DFT results

1. hafnium zirconium titanium oxide Hf2ZrTiO8 (C222): r2SCAN calculated electronic band gap 3.36 eV
2. TaVN2 (P4/mmm), at 10 GPa: PBEsol volume 9.4 Å^3/atom
3. In4P3As (Amm2): MACE-MPA-0 (machine-learned potential) volume 27.4 Å^3/atom
4. TaNb5N6 (Imm2): r2SCAN formation enthalpy -1.38 eV per atom
5. GaIn6P7 (R3m), -2.4% biaxial strain in the (0001) plane: optB86b-vdW calculated direct band gap 0.547 eV
6. Li6CoCl8 (Fm-3m): HSEsol highest spin moment of any atom 2.643 μ_B
7. TaN (tantalum nitride) (P6_3/mmc), -0.5% isotropic strain within the (11-20) plane: PBE volume 10.7 Å^3/atom; vs experimental value: unstrained TaN (P63/mmc): volume 9.89 Å³/atom (diffraction)
8. C (carbon) (Fmmm): rev-vdW-DF2 volume 8.8 Å^3/atom; vs experimental value: volume 8.74 Å³/atom (diffraction)
9. LuInN2 (P4/mmm): MACE-MPA-0 (machine-learned potential) volume 13.0 Å^3/atom
10. magnesium zinc tin oxide MgZnSn2O6 (R3), -2% isotropic strain within the (0001) plane: PBE+D3 volume 11.5 Å^3/atom
11. ordered Ge0.25Si0.75O2 (P3m1): r2SCAN unit cell dimension a 5.321 angstrom, unit-cell parameter c 8.712 angstrom, theoretical density 2.215 g/cc, mean NN distance 1.611 angstrom
12. TiVCl6 (P-31m), +1.6% uniaxial strain along [0001]: vdW-DF-cx calculated electronic band gap 0.00 eV
13. rutile-type nickel(II) fluoride, -1.2% isotropic strain within the (001) plane: LAK magnetic moment 0.00 Bohr magnetons per atom
14. lead tin oxide PbSn3O4, 2D form: r2SCAN (remark: doubtful) VBM depth below vacuum 4.97 eV
15. La2PbHfO6 (R-3), at 2 GPa: PBE orientationally averaged effective hole mass (harmonic average) 0.930 m_0
16. In2GeSiO7 (Cm): PBEsol electron effective mass m* 0.29 m_0